First-principles data

formula & symmetry & system & expt. & method & remark & result \\
\hline
hexagonal Al$_3$Ga$_2$Mg$_3$Pd & P$\bar{6}$2m, #189 & - & - & DFT-HSE06 & - & enthalpy of formation -0.36 eV per atom \\
nickeline (NiAs) & P63/mmc & - & volume = 14.07 Å³/atom (diffraction) & DFT-r2SCAN & - & volume per atom 14.1 Å³ per atom \\
triclinic Co$_2$Cu$_2$Ni & P$\bar{1}$, #2 & - & - & DFT-r2SCAN & - & magnetization M 0.88 μ_B/atom \\
tetragonal CdPt$_8$ & I4/mmm, #139 & - & - & DFT-r2SCAN & - & density of states within about 0.2 eV of the Fermi energy 0.993 states/eV per atom \\
triclinic C$_{22}$H$_{24}$S$_2$ & P$\bar{1}$, #2 & 0.5 GPa & - & rVV10 & doubtful & electron effective mass m* 3.31 m_e \\
21H-CSi & - & biaxially strained by -2% in the (0001) plane & unstrained CSi (4H polytype, P63mc): band gap = 3.26 eV & DFT-HSE06 & - & theoretical E$_{gap}$ 2.38 eV \\
rhombohedral Ru$_3$Sn$_4$ & R$\bar{3}$m, #166 & - & - & DFT-HSE06 & - & density of states within about 0.2 eV of the Fermi energy 0.434 states/eV per atom \\
monoclinic Nb$_2$V$_9$ & C2/m, #12 & 12 GPa & - & DFT-r2SCAN & - & volume per atom 13.4 Å³ per atom \\
tetragonal BiLiMn & P4/nmm, #129 & in the LiMnSb lattice & - & DFT-PBEsol & - & magnetization M 1.30 μ_B/atom \\
InYO2 & Pmmm & - & - & DFT-HSE06 & - & theoretical E$_{gap}$ 0.00 eV \\
hexagonal Al$_3$MnNiPtZr$_3$ & P$\bar{6}$, #174 & - & - & MACE-MPA-0 (machine-learned potential) & - & bulk modulus B$_0$ 131 GPa \\
Sc3TeS2 & P-3m1 & at 3 GPa & - & optPBE-vdW & - & density of states within about 0.4 eV of the Fermi energy 0.591 states/eV per atom \\
ScTlS2 & R-3m & - & - & MACE-MPA-0 (machine-learned potential) & - & volume per atom 23.7 Å³ per atom \\
orthorhombic ordered Sn$_{0.75}$Ge$_{0.25}$O$_2$ & Pmmm, #47 & - & - & DFT-PBEsol & - & electron effective mass m* 0.18 m_e \\
tetragonal GaLi$_8$ & I4/mmm, #139 & - & - & DFT-PBEsol & without LO-TO splitting & highest Γ-point phonon frequency 348 cm⁻¹ \\
TaIr2 & Cmmm & -1.5% uniaxial strain along [100] & - & DFT-PBEsol & - & volume per atom 15.0 Å³ per atom \\